Calculations on monoclinic HfZr3TiN5 (hafnium zirconium titanium nitride) [Cm] with PET-MAD-S 1.6 (machine-learned potential) yield a G_H of 134.2 GPa, a Young's modulus (Voigt–Reuss–Hill average) of 332.9 GPa, a VRH Poisson's ratio of 0.240, a longitudinal wave velocity of the polycrystalline aggregate of 6.929 km s⁻¹, a transverse wave speed c_T in a polycrystalline solid of 4.053 km s⁻¹ and a Debye temperature (elastic) of 591.4 K.

With GFN1-xTB (tight binding), we obtain for CuAu-ordered InGaP2 [P-4m2] a G_H of 32.98 GPa, a Young's modulus (Voigt–Reuss–Hill average) of 85.88 GPa, an elastic stiffness coefficient c11 of 122.8 GPa, an elastic stiffness coefficient c12 of 36.43 GPa, an elastic stiffness coefficient c13 of 57.20 GPa and an elastic stiffness coefficient c33 of 102.8 GPa.

With DFT (PBEsol), we obtain for cubic double perovskite Ba2CaMoO6 a G_H of 67.13 GPa, a Young's modulus (Voigt–Reuss–Hill average) of 170.3 GPa, an elastic stiffness coefficient c11 of 241.4 GPa, an elastic stiffness coefficient c12 of 63.20 GPa and an elastic stiffness coefficient c44 of 55.49 GPa.

Calculations on HgS [P63mc] with Stillinger-Weber (force field) yield a G_H of 24.23 GPa, a Young's modulus (Voigt–Reuss–Hill average) of 65.02 GPa, an elastic stiffness coefficient c11 of 102.7 GPa, an elastic stiffness coefficient c12 of 53.98 GPa, an elastic stiffness coefficient c13 of 48.96 GPa and an elastic stiffness coefficient c33 of 107.7 GPa.

Measurements on SiC (P63mc) find a Young's modulus of 440 GPa (mixed 4H and 6H, ceramic, 1 wt% C added, 0.22 wt% O in powder, mainly 6H). Measurements on SiC (phase not stated) find a shear modulus of 181 GPa (sublimed, 3.157 g/cm3). With GFN1-xTB (tight binding), we obtain for 4H-SiC (started as P63mc) a G_H of 135.0 GPa, a Young's modulus (Voigt–Reuss–Hill average) of 331.8 GPa and a total energy with respect to the Imm2 structure of -290.4 meV/atom.

With DFT (PBE), we obtain for alpha-CsPbI3 [Pm-3m] a G_H of 6.93 GPa, a Young's modulus (Voigt–Reuss–Hill average) of 17.98 GPa, an elastic stiffness coefficient c11 of 34.99 GPa, an elastic stiffness coefficient c12 of 4.62 GPa and an elastic stiffness coefficient c44 of 3.85 GPa.

In the lab, InAs (F-43m) shows a shear modulus of 29.5 GPa (isotropic average of measured elastic constants) and a Young's modulus of 74 GPa. Calculations on wurtzite InAs with DFT (PBE) (remark: doubtful) yield a G_H of 23.58 GPa, a Young's modulus (Voigt–Reuss–Hill average) of 60.97 GPa, an elastic stiffness coefficient c11 of 82.39 GPa, an elastic stiffness coefficient c12 of 38.55 GPa, an elastic stiffness coefficient c13 of 25.18 GPa and an elastic stiffness coefficient c33 of 99.10 GPa.

With MACE-MPA-0 (machine-learned potential), we obtain for trigonal BAlPSb [P3m1] a G_H of 28.03 GPa, a Young's modulus (Voigt–Reuss–Hill average) of 75.03 GPa, an elastic stiffness coefficient c11 of 135.7 GPa, an elastic stiffness coefficient c12 of 64.21 GPa, an elastic stiffness coefficient c13 of 47.54 GPa and an elastic stiffness coefficient c33 of 112.8 GPa.

Calculations on trigonal InGaAlAs3 (indium gallium aluminum arsenide) [P3m1] with DFT (PBEsol) yield a G_H of 35.02 GPa, a Young's modulus (Voigt–Reuss–Hill average) of 88.97 GPa, an elastic stiffness coefficient c11 of 116.1 GPa, an elastic stiffness coefficient c12 of 40.13 GPa and an elastic stiffness coefficient c13 of 34.89 GPa.

With SevenNet-0 (machine-learned potential), we obtain for tetragonal WTeO6 [P4/mmm] a G_H of 115.7 GPa, a Young's modulus (Voigt–Reuss–Hill average) of 285.2 GPa, a VRH Poisson's ratio of 0.232, a longitudinal wave velocity of the polycrystalline aggregate of 7.436 km s⁻¹, a transverse wave speed c_T in a polycrystalline solid of 4.390 km s⁻¹ and a Debye temperature (elastic) of 599.6 K.

With PET-OMAD-S (machine-learned potential), we obtain for hexagonal HfVN2 (hafnium vanadium nitride) [P-6m2] a G_H of 140.7 GPa, a Young's modulus (Voigt–Reuss–Hill average) of 360.7 GPa, an elastic stiffness coefficient c11 of 488.7 GPa, an elastic stiffness coefficient c12 of 172.2 GPa, an elastic stiffness coefficient c13 of 159.2 GPa and an elastic stiffness coefficient c33 of 523.0 GPa.

With DFT (PBEsol), we obtain for HgZn5Se3Te3 [P3m1] (remark: doubtful) a G_H of 19.38 GPa, a Young's modulus (Voigt–Reuss–Hill average) of 51.84 GPa, an elastic stiffness coefficient c11 of 75.99 GPa, an elastic stiffness coefficient c12 of 44.82 GPa, an elastic stiffness coefficient c13 of 33.07 GPa and an elastic stiffness coefficient c33 of 106.1 GPa.

With MACE-MPA-0 (machine-learned potential), we obtain for tetragonal Ba3ZrHf2O9 (barium zirconium hafnium oxide) [P4/mmm] a G_H of 92.83 GPa, a Young's modulus (Voigt–Reuss–Hill average) of 232.4 GPa, an elastic stiffness coefficient c11 of 296.3 GPa, an elastic stiffness coefficient c12 of 86.28 GPa, an elastic stiffness coefficient c13 of 85.82 GPa and an elastic stiffness coefficient c33 of 295.8 GPa.

Calculations on rhombohedral In2Al2Sb3As [R3m] with PET-OMAD-S (machine-learned potential) yield a G_H of 23.99 GPa, a Young's modulus (Voigt–Reuss–Hill average) of 61.63 GPa, an elastic stiffness coefficient c11 of 84.81 GPa, an elastic stiffness coefficient c12 of 29.83 GPa, an elastic stiffness coefficient c13 of 27.51 GPa and an elastic stiffness coefficient c33 of 90.31 GPa.

Calculations on cubic InB3P4 [P-43m] with AM05 (remark: doubtful) yield a G_H of 76.91 GPa, a Young's modulus (Voigt–Reuss–Hill average) of 190.8 GPa, an elastic stiffness coefficient c11 of 209.0 GPa, an elastic stiffness coefficient c12 of 79.10 GPa, an elastic stiffness coefficient c44 of 86.11 GPa and a VRH Poisson's ratio of 0.240.

Calculations on cubic Mo4InSe8 (molybdenum indium selenide) [F-43m] with PET-OMat-S (machine-learned potential) yield a G_H of 32.40 GPa, a Young's modulus (Voigt–Reuss–Hill average) of 84.00 GPa, an elastic stiffness coefficient c11 of 106.3 GPa, an elastic stiffness coefficient c12 of 49.96 GPa, an elastic stiffness coefficient c44 of 35.56 GPa and a VRH Poisson's ratio of 0.296.

Calculations on monoclinic SnGeSi3 [Cm] with PET-OMat-S (machine-learned potential) yield a G_H of 43.75 GPa and a Young's modulus (Voigt–Reuss–Hill average) of 107.5 GPa.

Experimentally, Cu2O (Pn-3m) has a shear modulus of 10.3 GPa (Cu2O type, 293 K, Hill average from single-crystal elastic constants, ultrasonic pulse), a Young's modulus of 30.12 GPa (cuprite, 293 K), a C11 of 121 GPa, a C12 of 105 GPa and a C44 of 12.1 GPa (pulse-echo). Calculations on cuprite Cu2O with PBE+D3(BJ) yield a G_H of 5.15 GPa, a Young's modulus (Voigt–Reuss–Hill average) of 15.25 GPa, an elastic stiffness coefficient c11 of 131.6 GPa, an elastic stiffness coefficient c12 of 116.9 GPa and an elastic stiffness coefficient c44 of 4.05 GPa.

Calculations on cubic ThPt2 intermetallic [Fd-3m] (on the lattice of ThIr2) with DFT (r2SCAN) (remark: doubtful: differences from other cells or methods may come from unequal k-meshes, smearings or other settings) yield a G_H of 88.88 GPa, a Young's modulus (Voigt–Reuss–Hill average) of 236.4 GPa, an elastic stiffness coefficient c11 of 327.0 GPa, an elastic stiffness coefficient c12 of 184.0 GPa and an elastic stiffness coefficient c44 of 102.8 GPa.

In the lab, Sn (I41/amd) shows a shear modulus of 18.4 GPa (cast), a Young's modulus of 53.94 GPa (polycrystal, 298 K), a longitudinal speed of sound of 3.32 km/s (298 K) and a transverse speed of sound of 1.67 km/s (polycrystal, 295 K). In the lab, Sn (beta (white tin), I41/amd) shows a Poisson's ratio of 0.33. In the lab, Sn (tetragonal, I41/amd) shows a Debye temperature of 195 K (approximate). With SevenNet-0 (machine-learned potential), we obtain for body-centered tetragonal Sn [I4/mmm] (remark: doubtful: it relaxed to a cell whose proportions differ from the given one's by over 8%) a G_H of 3.89 GPa, a Young's modulus (Voigt–Reuss–Hill average) of 11.37 GPa, a VRH Poisson's ratio of 0.461, a longitudinal wave velocity of the polycrystalline aggregate of 2.752 km s⁻¹, a transverse wave speed c_T in a polycrystalline solid of 0.743 km s⁻¹ and a Debye temperature (elastic) of 83.17 K.

Calculations on orthorhombic SrMgO2 (strontium magnesium oxide) [Pnma] with PET-OMat-S (machine-learned potential) yield a G_H of 64.04 GPa, a Young's modulus (Voigt–Reuss–Hill average) of 158.1 GPa, a VRH Poisson's ratio of 0.234, a longitudinal wave velocity of the polycrystalline aggregate of 6.490 km s⁻¹, a transverse wave speed c_T in a polycrystalline solid of 3.824 km s⁻¹ and a Debye temperature (elastic) of 528.0 K.

Calculations on orthorhombic Pt3NiSi4 (platinum nickel silicide) [Cmc21] with SevenNet-0 (machine-learned potential) yield a G_H of 33.44 GPa and a Young's modulus (Voigt–Reuss–Hill average) of 94.03 GPa.

With PET-OMat-S (machine-learned potential), we obtain for ZnNiTi2O6 [R3] a G_H of 67.42 GPa, a Young's modulus (Voigt–Reuss–Hill average) of 178.9 GPa, an elastic stiffness coefficient c11 of 310.2 GPa, an elastic stiffness coefficient c12 of 153.2 GPa, an elastic stiffness coefficient c13 of 103.7 GPa and an elastic stiffness coefficient c33 of 238.5 GPa.

With DFT (PBE), we obtain for trigonal In2AlP3 (indium aluminum phosphide) [P3m1] a G_H of 35.37 GPa, a Young's modulus (Voigt–Reuss–Hill average) of 90.09 GPa, an elastic stiffness coefficient c11 of 119.7 GPa, an elastic stiffness coefficient c12 of 42.64 GPa and an elastic stiffness coefficient c13 of 35.26 GPa.

With PET-OMAD-S+D3(BJ) (machine-learned potential), we obtain for In3GaSe3S [P3m1] a G_H of 19.20 GPa, a Young's modulus (Voigt–Reuss–Hill average) of 49.03 GPa, an elastic stiffness coefficient c11 of 77.35 GPa, an elastic stiffness coefficient c12 of 28.84 GPa, an elastic stiffness coefficient c13 of 17.62 GPa and an elastic stiffness coefficient c33 of 54.44 GPa.

With PET-MAD-S 1.6 (machine-learned potential), we obtain for hexagonal WAlN2 (tungsten aluminum nitride) [P63/mmc] a G_H of 188.9 GPa, a Young's modulus (Voigt–Reuss–Hill average) of 473.7 GPa, an elastic stiffness coefficient c11 of 581.2 GPa, an elastic stiffness coefficient c12 of 203.3 GPa, an elastic stiffness coefficient c13 of 141.8 GPa and an elastic stiffness coefficient c33 of 762.2 GPa.

Calculations on trigonal Ga2AlAs2Sb [P3m1] with PET-OMat-S (machine-learned potential) yield a G_H of 33.44 GPa, a Young's modulus (Voigt–Reuss–Hill average) of 83.37 GPa, an elastic stiffness coefficient c11 of 104.3 GPa, an elastic stiffness coefficient c12 of 32.35 GPa, an elastic stiffness coefficient c13 of 26.28 GPa and an elastic stiffness coefficient c33 of 115.1 GPa.

With SevenNet-l3i5 (machine-learned potential), we obtain for monoclinic PbMg3Se2Te2 [Pm] a G_H of 5.76 GPa, a Young's modulus (Voigt–Reuss–Hill average) of 16.27 GPa, a VRH Poisson's ratio of 0.411, a longitudinal wave velocity of the polycrystalline aggregate of 2.996 km s⁻¹, a transverse wave speed c_T in a polycrystalline solid of 1.164 km s⁻¹ and a Debye temperature (elastic) of 121.5 K.

Calculations on rhombohedral SnSi4Ge5 [R3m] with MACE-MPA-0 (machine-learned potential) yield a G_H of 34.11 GPa, a Young's modulus (Voigt–Reuss–Hill average) of 87.82 GPa, an elastic stiffness coefficient c11 of 117.7 GPa, an elastic stiffness coefficient c12 of 44.40 GPa, an elastic stiffness coefficient c13 of 41.92 GPa and an elastic stiffness coefficient c33 of 128.2 GPa.

Calculations on trigonal Ga2AsSb [P3m1] with WC yield a G_H of 32.51 GPa, a Young's modulus (Voigt–Reuss–Hill average) of 82.10 GPa, an elastic stiffness coefficient c11 of 104.5 GPa, an elastic stiffness coefficient c12 of 39.65 GPa, an elastic stiffness coefficient c13 of 26.23 GPa and an elastic stiffness coefficient c33 of 125.7 GPa.

With SevenNet-l3i5 (machine-learned potential), we obtain for trigonal Ta2WCo9 intermetallic [P-3m1] a G_H of 104.2 GPa, a Young's modulus (Voigt–Reuss–Hill average) of 276.9 GPa, an elastic stiffness coefficient c11 of 424.8 GPa, an elastic stiffness coefficient c12 of 201.1 GPa, an elastic stiffness coefficient c13 of 185.0 GPa and an elastic stiffness coefficient c33 of 438.1 GPa.

Experiment gives BP (F-43m) a shear modulus of 136 GPa, a Young's modulus of 362 GPa (polycrystal, nanoindentation), a C11 of 315 GPa (zincblende), a C12 of 100 GPa (293 K) and a C44 of 160 GPa (zincblende, 298 K, Brillouin scattering). Calculations on zinc-blende BP [F-43m] with PBE+D3(BJ) yield a G_H of 168.9 GPa, a Young's modulus (Voigt–Reuss–Hill average) of 381.2 GPa, an elastic stiffness coefficient c11 of 352.5 GPa, an elastic stiffness coefficient c12 of 80.18 GPa and an elastic stiffness coefficient c44 of 195.1 GPa.